Crystal, Symmetry, System, Functional, Result, experimental value
rhombohedral Sb, R-3m, +0.75% biaxial strain in the (0001) plane, WC, min. optical phonon freq. at Γ (imag. as negative) 81.63 cm^-1, -
trigonal InAlSb2, No. 156, uniaxial [11-20] strain of +2%, r2SCAN, min. optical phonon freq. at Γ (imag. as negative) 39.56 cm^-1, -
MnTi2PbO6, R3, -, PET-OMat-S (machine-learned potential), min. optical phonon freq. at Γ (imag. as negative) 97.10 cm^-1, -
monoclinic Ge2In2STe4, No. 8, -, PET-OMAD-S (machine-learned potential), min. optical phonon freq. at Γ (imag. as negative) -131.1 cm^-1, -
tetragonal AgCuBr2, No. 115, cell parameters taken from AgCuCl2, PET-MAD-S 1.6+D3(BJ) (machine-learned potential), min. optical phonon freq. at Γ (imag. as negative) 32.05 cm^-1, -
cubic zinc monoxide, No. 216, "uniaxial ε_[111] = +1.6%, ε⊥ = 0", PET-MAD-S 1.6+D3(BJ) (machine-learned potential), min. optical phonon freq. at Γ (imag. as negative) 384.7 cm^-1, -
trigonal Cd2Zn2S3Se, No. 156, +1.5% biaxial strain parallel to (0001), PBEsol, min. optical phonon freq. at Γ (imag. as negative) 21.47 cm^-1, -
rhombohedral LaScAl2O6, No. 155, -, LDA, min. optical phonon freq. at Γ (imag. as negative) -208.3 cm^-1; ε∞ (isotropic average) 4.719; polarization-averaged long-wavelength refractive index 2.172; Δn (ne − no) -0.042, -
orthorhombic Hg5S3SeTe, No. 44, -, Stillinger-Weber (force field), min. optical phonon freq. at Γ (imag. as negative) 35.92 cm^-1, -
rhombohedral InGa3Al2P6, No. 146, -, GFN1-xTB (tight binding), min. optical phonon freq. at Γ (imag. as negative) 66.77 cm^-1, -
hexagonal WSi2, P6222, +2% biaxial strain in the (11-20) plane, PET-MAD-S 1.6 (machine-learned potential), min. optical phonon freq. at Γ (imag. as negative) 144.4 cm^-1, -
cubic V2WTi, No. 225, -, PET-OMat-S (machine-learned potential), min. optical phonon freq. at Γ (imag. as negative) 165.7 cm^-1, -
orthorhombic TaTiSi2, No. 65, -, LDA, min. optical phonon freq. at Γ (imag. as negative) 30.44 cm^-1, -
hexagonal WMo2C3, No. 187, -, r2SCAN, min. optical phonon freq. at Γ (imag. as negative) 167.3 cm^-1, -
tetragonal germanium(IV) oxide, -, uniaxial [001] strain of +0.75%, PBEsol, min. optical phonon freq. at Γ (imag. as negative) 153.4 cm^-1; ε∞ (isotropic average) 4.443; polarization-averaged long-wavelength refractive index 2.108, "unstrained GeO2 (P42/mnm): electronic permittivity 4.4 (along c); unstrained GeO2 (tetragonal, rutile, P42/mnm): refractive index 2.05"
Zn2STe, R3m, -, r2SCAN, min. optical phonon freq. at Γ (imag. as negative) 54.84 cm^-1, -
Li2NiAlO4, C2/m, -, PET-OMat-S (machine-learned potential), min. optical phonon freq. at Γ (imag. as negative) -206.4 cm^-1, -
monoclinic HgSiO3, No. 12, -, PBE, min. optical phonon freq. at Γ (imag. as negative) -51.91 cm^-1, -
tetragonal ThRh2Si2, No. 139, -1.2% biaxial strain parallel to (100), r2SCAN, min. optical phonon freq. at Γ (imag. as negative) 115.9 cm^-1, -
Hf2ZrNbO8, P-4m2, -, SevenNet-l3i5 (machine-learned potential), min. optical phonon freq. at Γ (imag. as negative) -31.91 cm^-1, -
spinel CdAl2S4, Fd-3m, -, PBE, min. optical phonon freq. at Γ (imag. as negative) 95.74 cm^-1; ε∞ (isotropic average) 6.363; polarization-averaged long-wavelength refractive index 2.522; Δn (ne − no) 0.000, -
tetragonal LuScO2Cl2, No. 99, -, PBE+D3(BJ), min. optical phonon freq. at Γ (imag. as negative) 53.66 cm^-1; ε∞ (isotropic average) 4.369; polarization-averaged long-wavelength refractive index 2.090; Δn (ne − no) -0.163, -
rhombohedral Sb2Se2Te, No. 160, +3% biaxial strain parallel to (0001), PBE+D3(BJ), min. optical phonon freq. at Γ (imag. as negative) 49.36 cm^-1, -
cubic AuSn3, No. 225, -, PBE+D3(BJ), min. optical phonon freq. at Γ (imag. as negative) 53.79 cm^-1, -
rhombohedral CdHgTe2, No. 160, -, PBE, min. optical phonon freq. at Γ (imag. as negative) 23.47 cm^-1, -
orthorhombic Ba2CaAs2, No. 36, -, MACE-MPA-0 (machine-learned potential), min. optical phonon freq. at Γ (imag. as negative) 49.53 cm^-1, -
rock-salt sodium hydride, -, +1% biaxial strain parallel to (001), PET-OMat-S (machine-learned potential), min. optical phonon freq. at Γ (imag. as negative) 444.6 cm^-1, -
trigonal Hg2STe, No. 156, cell parameters taken from Cd2STe, Stillinger-Weber (force field), min. optical phonon freq. at Γ (imag. as negative) 45.12 cm^-1, -
monoclinic GeSi3, No. 5, -1.5% biaxial strain parallel to (001), GFN1-xTB (tight binding), min. optical phonon freq. at Γ (imag. as negative) 68.78 cm^-1, -
In4PSb3, P-4m2, -, SevenNet-l3i5 (machine-learned potential), min. optical phonon freq. at Γ (imag. as negative) 32.14 cm^-1, -
Ge2Sn2S3Te, Pmmm, -, PET-OMat-S (machine-learned potential), min. optical phonon freq. at Γ (imag. as negative) -162.6 cm^-1, -
tetragonal CuPdSn, No. 139, -, PET-OMat-S (machine-learned potential), min. optical phonon freq. at Γ (imag. as negative) 77.14 cm^-1, -